Simulation summary

formula & symmetry & experimental value & theory & remark & V/N [Å³/atom] \\
\hline
BaSnO3 & R-3c & BaSnO3 (Pm-3m): volume 13.87 Å³/atom (diffraction) & GGA-PBEsol & - & 14 \\
DyAu2In & Fm-3m & volume 20.40 Å³/atom (diffraction) & GGA-PBEsol & - & 21 \\
Fe$_3$Ni$_2$Pd$_3$ & #65 & - & GGA-PBEsol & - & 12 \\
Au$_2$Cu$_8$Ge & #12 & - & GGA-PBEsol & - & 13 \\
Cu$_2$HgSiS$_4$ & #121 & - & PET-OMAD-S (machine-learned potential) & - & 19 \\
K2HgTe2 & C2/m & - & r2SCAN+D3(BJ)-ATM & doubtful: it relaxed to a cell whose proportions differ from the given one's by over 8% & 42 \\
Ca$_4$AgPd$_3$Zn$_2$ & #5 & - & PET-OMat-S (machine-learned potential) & - & 22 \\
Mg$_2$Sc$_3$Cu & #123 & - & SevenNet-l3i5 (machine-learned potential) & - & 21 \\
RbMgP & #129 & - & PET-OMat-S (machine-learned potential) & - & 27 \\
ZrHf$_2$S & #63 & - & mBEEF & - & 19 \\
CrRh$_2$Te$_4$ & #12 & - & SevenNet-0 (machine-learned potential) & - & 24 \\
KHfBr$_3$ & #194 & - & GGA-PBEsol & - & 29 \\